DFT results

We ran r2SCAN+rVV10 on MgMn2As2 in P-3m1 and found that its V/N is 19.3 A^3/atom. When K3Sm(PO4)2 in P2_1/m, No. 11 is calculated with r2SCAN0, the V/N is 14.0 A^3/atom. When NaBa2ReO6 in C2/m, No. 12 is calculated with PBE, the V/N is 14.8 A^3/atom. When NaBa2ReO6 (Fm-3m) is measured, the volume is 14.18 Å³/atom (diffraction). We ran r²SCAN on Ta2Co3OsBe2 in Pn-3m, No. 224 and found that its V/N is 12.5 A^3/atom. When Li2RhAs in F-43m, No. 216 is calculated with r²SCAN, the V/N is 13.0 A^3/atom. We ran r²SCAN on V4MnRu4Sn in R-3m, No. 166 and found that its V/N is 14.0 A^3/atom. When NiFeO2(OH) in R3m, No. 160 is calculated with r2SCAN+rVV10, the V/N is 9.2 A^3/atom. We ran HSEsol on chalcopyrite ZnSnP2 in I-42d, No. 122 and found that its V/N is 22.2 A^3/atom. We ran r2SCAN+rVV10 on KNi2F8 in P-1, No. 2 and found that its V/N is 13.1 A^3/atom. When Y2CuGe2 in C2/m is calculated with r²SCAN, the V/N is 20.2 A^3/atom. We ran PBE on NaMnTiI7 in P6_3mc, No. 186 and found that its V/N is 58.4 A^3/atom. When LaAu2ZnSi in I4mm, No. 107 is calculated with r²SCAN, the V/N is 20.1 A^3/atom. We ran HSE06+D3 on BiO2 in C2/c, No. 15 and found that its V/N is 13.6 A^3/atom. Experiment gives it a volume of 13.98 Å³/atom (diffraction). When Rb2NdScSe4 in R-3m, No. 166 is calculated with r2SCAN+rVV10, the V/N is 30.0 A^3/atom. When Ni3Bi2S2 in Cmcm, No. 63 (spin polarization neglected) is calculated with r²SCAN, the V/N is 18.3 A^3/atom. When Ni3Bi2S2 (C2/m) is measured, the volume is 18.28 Å³/atom (diffraction). We ran r²SCAN on OsNF5 in P-1, No. 2 and found that its V/N is 14.7 A^3/atom.